formula  symmetry  method  mean atomic volume [A^3/atom]  experimental value
K2BeSiS4  C2  r2SCAN  24  -
shandite-type Rh3Sn2S2  -  r2SCAN  18  -
Cs2SeI6  Fm-3m, no. 225  r2SCAN+rVV10  42  -
W2XeS4  P-6m2, no. 187  r2SCAN+rVV10  25  -
KLiTe  P63/mmc, no. 194  r2SCAN+rVV10  31  KLiTe (P4/nmm): volume 30.12 Å³/atom (diffraction)
MgTcB4  Pbam, no. 55  r2SCAN  10  -
AgPb2SbTe4  Cmmm, no. 65  r2SCAN+rVV10  31  -
Lu2OBrCl5  Cm, no. 8  r2SCAN+D4  27  -
NaAgO  Cmme, no. 67  r2SCAN  15  NaAgO (I-4m2): volume 17.37 Å³/atom (diffraction)
Cs4Sn2Bi3As  Cm, no. 8  r2SCAN  48  -
CoBe2Si  I4/mmm, no. 139  PBEsol  9  -
OsBe4Si  F-43m, no. 216  r2SCAN  9  -
NbSe2I2  P-1, no. 2  r2SCAN+rVV10  30  -
CsPt4Ge4  I4/m, no. 87  r2SCAN  21  -
Ag3IrTa2S6  R-3m  r2SCAN+rVV10  19  -
ScBr3(ClO2)2  C2, no. 5  r2SCAN  24  -
ScNbSnB2  P3m1, no. 156  r2SCAN  14  -
BaCS3  R3m, no. 160  r2SCAN+rVV10  23  -
C15 ScFe2  -  r2SCAN  15  volume 14.53 Å³/atom (diffraction)
KGeIF2  P21/m  r2SCAN+rVV10  26  -
Ti4RhN2  I4/mmm, no. 139  r2SCAN  12  -
In2SbTe  P4/mmm  r2SCAN  29  -
RbTlTeO3  P21/c, no. 14  r2SCAN+rVV10  21  -
CaLa5Sn2  I4/mmm  r2SCAN  32  -